First-principles data

rhombohedral MgZnPbCrO6 (space group R3) by PBEsol => V/N 11.9 A^3/atom
atokite (Pd3Sn) by PET-OMat-S (machine-learned potential) => V/N 16.5 A^3/atom; vs measured: volume = 15.71 Å³/atom (diffraction)
rhombohedral MgCd2ZnTe4 (magnesium cadmium zinc telluride) (space group R3m), -0.75% (0001) biaxial strain by r2SCAN => V/N 32.9 A^3/atom
orthorhombic Nb-Ru-Ir compound Nb3Ru5Ir4 (space group Pmmm) by optB86b-vdW => V/N 14.7 A^3/atom
monoclinic GaBr2 (gallium bromide) (space group C2/m) by rev-vdW-DF2 => V/N 32.2 A^3/atom
tetragonal Ti4O5 (titanium oxide) (space group I4/m) by HSE12s => V/N 9.8 A^3/atom
triclinic Cu2C3S3 (space group P-1), P = 9 GPa by PET-MAD-S 1.6 (machine-learned potential) => V/N 12.3 A^3/atom
InSb (indium antimonide), -0.8% (110) biaxial strain by HSE06 => V/N 34.6 A^3/atom; vs measured: unstrained InSb (F-43m): volume = 34.12 Å³/atom (diffraction)
monoclinic Fe2InGa3Se8 (iron indium gallium selenide) (space group C2), spin-unpolarized by PBEsol => V/N 23.7 A^3/atom
orthorhombic Ta-Nb compound Ta3Nb (space group Cmcm) by PBEsol => V/N 17.7 A^3/atom
WCu8 (space group I4/mmm) by EAM (force field) (remark: doubtful: it relaxed to a cell whose proportions differ from the given one's by over 8%) => V/N 13.1 A^3/atom
orthorhombic InAlS2Se (space group Cmc21), +3% (010) biaxial strain by r2SCAN+D3(BJ) => V/N 24.1 A^3/atom
C12H36Cl12O6S6Tc3 (space group P-1), at 3 GPa by rVV10 => V/N 11.4 A^3/atom
tetragonal NbNi2Si2 (niobium nickel silicide) (space group I4/mmm) by SevenNet-l3i5 (machine-learned potential) => V/N 13.1 A^3/atom
monoclinic Mo-Ru-Co-Ni compound Mo4Ru6CoNi (space group Cm), +1.5% uniaxial strain parallel to [001] by PBEsol => V/N 13.6 A^3/atom
La3PdGa5 (space group P-62m) by r2SCAN => V/N 22.7 A^3/atom